Calculated properties

tetragonal LaYTi2O6 (No. 123) by r2SCAN meta-GGA -> near-Fermi-level density of states (DOS, window half-width ≈ 0.2 eV) 0.411 states/eV per atom
orthorhombic Mn3Co3Sn2 (No. 38), -3% biaxial strain in the (001) plane, other dimensions held by r2SCAN meta-GGA -> near-Fermi-level density of states (DOS, window half-width ≈ 0.2 eV) 0.538 states/eV per atom, spin polarization near the Fermi level -29.79 %, highest spin magnetic moment among all atomic sites 3.502 μ_B
orthorhombic CuSn8Sb (No. 21), on the lattice of AuSn8Sb by DFT (PBEsol) (remark: doubtful) -> near-Fermi-level density of states (DOS, window half-width ≈ 0.2 eV) 0.545 states/eV per atom
Ba2PbSnO6 (P4/mmm) by rSCAN (remark: doubtful) -> near-Fermi-level density of states (DOS, window half-width ≈ 0.2 eV) 0.022 states/eV per atom
monoclinic AuInS2 (No. 12) by DFT (PBE) -> near-Fermi-level density of states (DOS, window half-width ≈ 0.2 eV) 0.292 states/eV per atom, average vF 5.114 10⁵ m/s
trigonal ZrTe2 (No. 164), +2% biaxial strain in the (0001) plane by r2SCAN meta-GGA -> near-Fermi-level density of states (DOS, window half-width ≈ 0.2 eV) 0.228 states/eV per atom, average vF 4.538 10⁵ m/s
orthorhombic Nb2RhGa (No. 47) by DFT-LDA -> near-Fermi-level density of states (DOS, window half-width ≈ 0.2 eV) 0.610 states/eV per atom, average vF 4.856 10⁵ m/s
tetragonal HfTiN2 (No. 123), +2% biaxial strain in the (001) plane, other dimensions held by DFT (PBEsol) -> near-Fermi-level density of states (DOS, window half-width ≈ 0.2 eV) 0.420 states/eV per atom, average vF 7.237 10⁵ m/s, mean in-plane stress σ∥ (positive = tensile) 12.77 GPa
cubic Ni2ZnGe (No. 225), at 1.5 GPa by r2SCAN meta-GGA -> near-Fermi-level density of states (DOS, window half-width ≈ 0.2 eV) 0.437 states/eV per atom, average vF 6.918 10⁵ m/s
Ni by r2SCAN meta-GGA -> near-Fermi-level density of states (DOS, window half-width ≈ 0.2 eV) 1.379 states/eV per atom, average vF 3.325 10⁵ m/s, spin polarization near the Fermi level -79.63 %, highest spin magnetic moment among all atomic sites 0.748 μ_B [observed: ordered moment = 0.6 μB (for Ni, reduced to saturation at 0 K)]
C49-TiSi2 by DFT (PBE) -> near-Fermi-level density of states (DOS, window half-width ≈ 0.2 eV) 0.271 states/eV per atom, intraband plasma frequency ωp (isotropic average) 3.109 eV, (ρλ)_avg over directions 24.61 10⁻¹⁶ Ω m² [observed: TiSi2 (Fddd): plasma energy = 4.2 eV (Drude fit to optical constants)]
body-centered tetragonal In by rSCAN -> near-Fermi-level density of states (DOS, window half-width ≈ 0.2 eV) 0.417 states/eV per atom, average vF 15.94 10⁵ m/s